At the SevenNet-l3i5 (machine-learned potential) level, trigonal TaSiC2 (P3m1) shows a Voigt–Reuss–Hill shear modulus of 65.56 GPa, a Hill-averaged Young's modulus of 177.3 GPa, a single-crystal elastic constant C11 of 309.1 GPa, a single-crystal elastic constant C12 of 135.8 GPa, a single-crystal elastic constant C13 of 147.9 GPa and a single-crystal elastic constant C33 of 321.9 GPa. At the PBE+D3(BJ) level, trigonal Al4Se3S (P3m1) (lattice parameters set to Ga4Se3S values) shows a Voigt–Reuss–Hill shear modulus of 21.29 GPa, a Hill-averaged Young's modulus of 52.85 GPa, a single-crystal elastic constant C11 of 91.49 GPa, a single-crystal elastic constant C12 of 24.63 GPa and a single-crystal elastic constant C13 of 13.10 GPa. At the PBE+D3(BJ) level, gallium antimonide shows a Voigt–Reuss–Hill shear modulus of 30.41 GPa, a Hill-averaged Young's modulus of 76.14 GPa, a single-crystal elastic constant C11 of 79.33 GPa, a single-crystal elastic constant C12 of 37.04 GPa, a single-crystal elastic constant C44 of 38.80 GPa and a ν_H of 0.252. Measurements on it find a shear modulus of 34.2 GPa (isotropic average of measured elastic constants), a Young's modulus of 85 GPa (polycrystal, 298 K), a C11 of 88.39 GPa (298 K, ultrasonic wave velocities), a C12 of 40.23 GPa (single crystal, 300 K), a C44 of 43.24 GPa (single crystal, 293 K, ultrasonic) and a Poisson's ratio of 0.3 (sphalerite). At the GGA-PBE level, trigonal Sc2AlN3 (P-3m1) shows a Voigt–Reuss–Hill shear modulus of 143.9 GPa, a Hill-averaged Young's modulus of 351.8 GPa, a single-crystal elastic constant C11 of 423.8 GPa, a single-crystal elastic constant C12 of 120.2 GPa and a single-crystal elastic constant C13 of 87.20 GPa. At the MACE-MPA-0 (machine-learned potential) level, monoclinic Ru3IrO8 (P2/m) shows a Voigt–Reuss–Hill shear modulus of 77.42 GPa and a Hill-averaged Young's modulus of 209.5 GPa. According to MACE-MPA-0 (machine-learned potential), tetragonal Sr2TiNbO6 (P4/mmm) has a Voigt–Reuss–Hill shear modulus of 90.18 GPa, a Hill-averaged Young's modulus of 230.5 GPa, a single-crystal elastic constant C11 of 331.1 GPa, a single-crystal elastic constant C12 of 92.75 GPa, a single-crystal elastic constant C13 of 97.53 GPa and a single-crystal elastic constant C33 of 318.7 GPa. At the MACE-MPA-0 (machine-learned potential) level, trigonal HfTa2C3 (P-3m1) shows a Voigt–Reuss–Hill shear modulus of 227.4 GPa, a Hill-averaged Young's modulus of 561.6 GPa, a single-crystal elastic constant C11 of 640.7 GPa, a single-crystal elastic constant C12 of 193.4 GPa, a single-crystal elastic constant C13 of 217.8 GPa and a single-crystal elastic constant C33 of 637.9 GPa. According to PET-MAD-S 1.6 (machine-learned potential), trigonal YScAlN3 (P3m1) has a Voigt–Reuss–Hill shear modulus of 121.6 GPa, a Hill-averaged Young's modulus of 300.3 GPa, a single-crystal elastic constant C11 of 355.9 GPa, a single-crystal elastic constant C12 of 123.8 GPa, a single-crystal elastic constant C13 of 78.93 GPa and a single-crystal elastic constant C33 of 422.6 GPa. At the PET-OMat-S (machine-learned potential) level, tetragonal Ta2Nb2CN3 (P4/mmm) shows a Voigt–Reuss–Hill shear modulus of 98.07 GPa, a Hill-averaged Young's modulus of 265.1 GPa, a single-crystal elastic constant C11 of 600.4 GPa, a single-crystal elastic constant C12 of 142.4 GPa, a single-crystal elastic constant C13 of 146.7 GPa and a single-crystal elastic constant C33 of 602.6 GPa. According to PET-OMAD-S (machine-learned potential), rhombohedral ZrSn3Se8 (R-3m) (lattice parameters set to ZrSn3S8 values) has a Voigt–Reuss–Hill shear modulus of 26.72 GPa, a Hill-averaged Young's modulus of 69.17 GPa, a single-crystal elastic constant C11 of 102.4 GPa, a single-crystal elastic constant C12 of 41.08 GPa, a single-crystal elastic constant C13 of 32.71 GPa and a single-crystal elastic constant C33 of 89.07 GPa. According to SevenNet-0 (machine-learned potential), SiSn2GeO8 (Cmm2) has a Voigt–Reuss–Hill shear modulus of 105.2 GPa, a Hill-averaged Young's modulus of 267.1 GPa, a ν_H of 0.269, a longitudinal sound speed in the polycrystalline material of 7.416 km s⁻¹, an aggregate shear-wave velocity V_S of 4.170 km s⁻¹ and an elastic-constant Debye temperature T_D of 627.7 K. According to SevenNet-l3i5 (machine-learned potential), tetragonal PbTiO2Se (P4/mmm) has a Voigt–Reuss–Hill shear modulus of 50.62 GPa, a Hill-averaged Young's modulus of 130.1 GPa, a single-crystal elastic constant C11 of 264.6 GPa, a single-crystal elastic constant C12 of 139.5 GPa, a single-crystal elastic constant C13 of 34.55 GPa and a single-crystal elastic constant C33 of 107.1 GPa. At the MEAM (force field) level, B2 FeCo (Pm-3m) shows a Voigt–Reuss–Hill shear modulus of 83.08 GPa, a Hill-averaged Young's modulus of 220.8 GPa, a single-crystal elastic constant C11 of 254.4 GPa, a single-crystal elastic constant C12 of 195.7 GPa, a single-crystal elastic constant C44 of 161.3 GPa and a ν_H of 0.329. At the PET-OMAD-S (machine-learned potential) level, monoclinic Y6InGaN8 (C2/m) shows a Voigt–Reuss–Hill shear modulus of 75.42 GPa, a Hill-averaged Young's modulus of 196.2 GPa, a ν_H of 0.301, a longitudinal sound speed in the polycrystalline material of 6.426 km s⁻¹, an aggregate shear-wave velocity V_S of 3.429 km s⁻¹ and an elastic-constant Debye temperature T_D of 479.8 K. At the DFT-LDA level, rock-salt BaTe (Fm-3m) shows a Voigt–Reuss–Hill shear modulus of 19.17 GPa, a Hill-averaged Young's modulus of 48.74 GPa, a single-crystal elastic constant C11 of 88.14 GPa, a single-crystal elastic constant C12 of 9.15 GPa and a single-crystal elastic constant C44 of 11.27 GPa. According to PBE+D3(BJ), trigonal HfSSe (P3m1) has a Voigt–Reuss–Hill shear modulus of 27.33 GPa, a Hill-averaged Young's modulus of 66.14 GPa, a single-crystal elastic constant C11 of 131.4 GPa, a single-crystal elastic constant C12 of 25.39 GPa and a single-crystal elastic constant C13 of 8.75 GPa.